crystal	space group	case	theory	remark	theoretical band gap [eV]	experiment
Ra6TmAc(BO3)6	R-3, no. 148	-	PBE0	4f levels left out	6.32	-
NaCuO2 (sodium cuprate(III))	Pmmn, no. 59	-	r²SCAN+U	-	1.04	-
h-magnesia	-	-	DFT-HSE06	-	5.05	MgO (Fm-3m): band gap 8.0 eV (probably optical gap)
TiSe (titanium(II) selenide)	P-6m2, no. 187	-	r²SCAN+D4	-	0.00	-
Cd2AsP	P21/c	-	DFT-HSE06	-	0.89	-
Tl2PdAs2Se5	C2/c, no. 15	-	DFT-HSE06	-	0.87	-
InMoS2	R3m	-	DFT-r2SCAN	-	0.00	-
Sr2Ac3N3H4	I4/mmm	-	DFT-r2SCAN	-	0.39	-
MgGaON	Pca2_1, no. 29	-	DFT-HSE06	-	3.43	-
OsGaAl	Fdd2, no. 43	-	QSGW	-	0.65	-
pyrite-type MgSe2	Pa-3	-	DFT-r2SCAN	-	2.08	-
B22P3Se4	P-3m1	-	DFT-r2SCAN	-	2.76	-
Bi2Ge4Se7	Cm, no. 8	-	DFT-HSE06	-	0.78	-
KAgS	Pnma	-	DFT-HSE06	-	3.24	-
cubic BaNbO3	-	-	r²SCAN+rVV10	-	0.00	-
half-Heusler ZrIrSb	-	-	HSEsol	-	2.10	optical gap 1.9 eV (diffuse reflectance)
B2AsP	P-4m2, no. 115	-	G0W0 with spin-orbit coupling	-	1.97	-
RbPd2Te3	R-3m, no. 166	-	DFT-HSE06	-	0.56	-
PbBi3	P-3m1, no. 164	non-spin-polarized	r²SCAN+rVV10	-	0.00	-
W2SiS6	P-3m1, no. 164	-	DFT-HSE06	-	1.00	-
orthorhombic antiperovskite Sr3SiO	-	-	DFT-HSE06	-	0.76	optical gap 0.84 eV (from a Tauc plot for a direct gap, at room temperature, by diffuse reflectance, on a pressed powder)
LuCl3	R-3c	-	G0W0 with spin-orbit coupling	-	7.74	-
Hf3TaNi2	Fd-3m, no. 227	-	DFT-r2SCAN	-	0.00	-
RbZnIn2P3	Ama2, no. 40	-	DFT-HSE06	-	1.14	-